Calculated properties

Compound; Symmetry; Theory; Static dielectric constant; measured
Y2MgZrO6; P21/c; r2SCANh; 22.1; -
Bi2Al4O9; Pbam; DFT (r2SCAN); 12.7; -
pseudobrookite Sc2TiO5; -; DFT (r2SCAN); 21.2; -
Ca2MgWO6; R3; hybrid DFT (HSE06); 25.3; Ca2MgWO6 (P21/c): static permittivity = 18.37 (polycrystal, microwave dielectric measurement)
Ca3MoO6; R3; DFT (r2SCAN); 17.1; -
LaTaO4; Pna21; HSEsol; 39.5; LaTaO4 (monoclinic P21/c): static permittivity = 21.2 (ceramic, 300 K, infrared reflectivity fit)
BaCaH4; P4/nmm; DFT (r2SCAN); 9.5; -
Zr(TeO3)2; P21; DFT (r2SCAN); 12.1; -
CdAl2O4; Pnma; DFT (r2SCAN); 12.8; -
Ba2SrO2(O2); P4/nmm; DFT (r2SCAN); 23.8; -
ZrTeO4; P21/c; DFT (r2SCAN); 29.4; -
LuWN3; C2/c; DFT (r2SCAN); 14.7; -